First-principles data

At the PET-OMat-S (machine-learned potential) level, NaGa4 [I4/mmm] (remark: without LO-TO splitting) shows a highest optical phonon frequency at Γ of 224 1/cm.
At the PBEsol level, ordered LiCl0.5I0.5 [P3m1, No. 156] (remark: without LO-TO splitting) shows a highest optical phonon frequency at Γ of 391 1/cm.
At the PBE+D3(BJ) level, GaIn2Se3 [C2/m, No. 12] (-4.5% (001) biaxial strain, out-of-plane dimension fixed) shows an average nearest-neighbor distance of 2.533 Å, a shortest In–X distance (X in the first shell) of 2.575 Å and a longest In bond length in the first coordination shell of 2.696 Å.
According to PBE, ordered AlAs0.5Sb0.5 [R3m, No. 160] (+2% (11-20) biaxial strain, out-of-plane dimension fixed) has a minimum optical phonon frequency ω_min at the Γ point (imaginary modes negative) of 62.73 1/cm.
According to PBE, MoSiAs [P4/nmm] has a density of states within about 0.2 eV of the Fermi energy of 0.588 states/eV per atom, a G_VRH of 84.59 GPa, a VRH-averaged elastic modulus E of 215.6 GPa, a C11 of 238.5 GPa, a C12 of 138.6 GPa and a C13 of 103.2 GPa.
At the GW (G0W0@LDA) level, cubic TaKO3 shows a computed minimum vertical band gap of 4.308 eV. Measurements on it find a smallest direct gap of 4.35 eV (single crystal, spectroscopic ellipsometry).
According to r2SCAN, zinc blende HgSe (under biaxial strain of -1.2% in the (111) plane) has a lattice parameter a of 6.158 Å, a calculated density of 7.955 g/cm3, an average nearest-neighbor distance of 2.665 Å, a shortest Hg–X distance (X in the first shell) of 2.665 Å, a longest Hg bond length in the first coordination shell of 2.667 Å and an out-of-plane strain ε_⊥ for the (111) orientation of 1.137 %. Measurements on unstrained HgSe (tiemannite, F-43m) find a density of 8.266 g/cm³. Measurements on unstrained HgSe (zincblende, F-43m) find a = 6.084 Å (298 K).
According to MACE-MPA-0+D3(BJ) (machine-learned potential), ordered GaTe0.5Se0.5 [P3m1, No. 156] has a G_VRH of 18.49 GPa, a VRH-averaged elastic modulus E of 46.23 GPa, a C11 of 71.19 GPa, a C12 of 21.81 GPa, a C13 of 14.15 GPa and a C33 of 44.16 GPa.